DFT results

| formula | space group | case | method | remark | volume [Å³/atom] | observed |
|---|---|---|---|---|---|---|
| Pt6Rh2Mn | C2/m | - | DFT (PBEsol) | not the ground state | 14.4 | - |
| Au3K2FrSb2 | R-3m | - | DFT (r2SCAN) | - | 32.9 | - |
| InRuZrSc | P4mm | - | r²SCANh | - | 19.4 | - |
| Sc2Y6O | Fm-3m | - | DFT (r2SCAN) | - | 27.2 | - |
| PbAu2Sb | P4/mmm | - | hybrid DFT (HSE06) | - | 24.3 | - |
| PtPd2Yb | P4/mmm | under biaxial strain of +1.6% in the (001) plane | r²SCAN+D3(BJ)-ATM | - | 17.0 | - |
| AuNiPd2 | P3m1 | - | DFT (PBEsol) | - | 14.3 | - |
| Hf2AgCuK2O6 | Amm2 | - | rev-vdW-DF2 | - | 16.0 | - |
| KH2PO3S | Cm | +1% biaxial strain in the (001) plane | vdW-DF | - | 15.2 | unstrained KH2PO3S (Cm): volume 14.40 Å³/atom (293 K, diffraction) |
| β-Pt3Nb | - | under biaxial strain of -1.2% in the (010) plane | DFT (r2SCAN) | - | 15.5 | unstrained Pt3Nb (P21/m): volume 15.35 Å³/atom (diffraction) |
| Au4W | I4/m | [100] axis strained uniaxially by -2% | DFT (PBEsol) | - | 16.8 | - |
| Ga4NPAs2 | C2 | - | DFT (r2SCAN) | - | 18.8 | - |
| Sc2AsTe | R-3m | [11-20] axis strained uniaxially by +1% | BEEF-vdW | - | 23.4 | - |
| ordered Cd0.75Mg0.125Zn0.125S0.75Se0.25 | Fmm2 | under biaxial strain of +2.4% in the (010) plane | PET-MAD-S 1.6 (machine-learned potential) | - | 25.6 | - |
| Mo4W5 | C2/m | - | DFT (PBEsol) | - | 15.6 | - |
| Ag3Au8 | C2/m | - | EAM (force field) | - | 16.8 | - |